Calculated properties

According to HSE06+D3(BJ), AlGa3S4F4 in P3m1 has a calculated E$_g$^dir of 4.839 eV. At the DFT-LDA level, CdI2-type GeI$_2$ ((0001)-plane biaxial strain: +0.75%) shows a calculated E$_g$^dir of 1.733 eV. In the lab, unstrained GeI2 (P-3m1) shows a band gap of 2.59 eV (optical measurement). At the DD-RSH-CAM level, Hf1 Nb1 O6 Y1 in No. 163 (using the LaHfNbO$_6$ cell parameters) shows a calculated E$_g$^dir of 6.437 eV. At the DFT (r2SCAN) level, Cs1 Pb2 Rb1 S1 Te2 in No. 8 shows a calculated E$_g$^dir of 1.587 eV. According to HISS, Cs2 O5 P2 S1 in No. 44 ((001)-plane biaxial strain: -2%) has a calculated E$_g$^dir of 6.281 eV. At the RS-DDH level, S1 Zn1 in No. 156 shows a calculated E$_g$^dir of 3.518 eV. In experiments on S1 Zn1 (zincblende, F-43m), the band gap is 3.85 eV (19 K, measured value quoted from literature). According to hybrid DFT (HSE06), C2 Sr1 in No. 136 has a calculated E$_g$^dir of 3.642 eV. According to vdW-DF-cx, Cd1 Mg2 O4 Zn1 in No. 115 has a calculated E$_g$^dir of 1.397 eV. According to evGW@r2SCAN, Ag1 Cs3 Rb2 Sb2 in No. 166 has a calculated E$_g$^dir of 2.505 eV. According to hybrid DFT (HSE06), In1 N4 Sc1 Y2 in No. 65 (uniaxial strain ε = -1% along [010]) has a calculated E$_g$^dir of 1.889 eV, a strain energy of 1.118 meV per atom and a σ (uniaxial, tension positive) of -2.577 GPa. According to hybrid DFT (HSE06), Al1 Ga2 In1 P4 in No. 160 has a calculated E$_g$^dir of 1.896 eV. At the hybrid DFT (HSE06) level, Ga1 La1 O1 S2 in No. 29 shows a calculated E$_g$^dir of 3.587 eV. Measurements on Ga1 La1 O1 S2 (Pbcm) find a band gap of 3.0 eV (diffuse reflectance). According to hybrid DFT (HSE06), Al1 As1 P1 Y1 in No. 156 has a calculated E$_g$^dir of 2.011 eV. According to hybrid DFT (HSE06), Bi2 O5 Si1 in No. 36 ((100)-plane biaxial strain: -0.5%) has a calculated E$_g$^dir of 4.087 eV. At the hybrid DFT (HSE06) level, CdGaAsS in R3m shows a calculated E$_g$^dir of 1.411 eV and a hole effective mass (harmonic mean over directions) of 0.172 m₀. According to DFT (r2SCAN), Cl2 Cs1 in No. 12 has a calculated E$_g$^dir of 2.731 eV.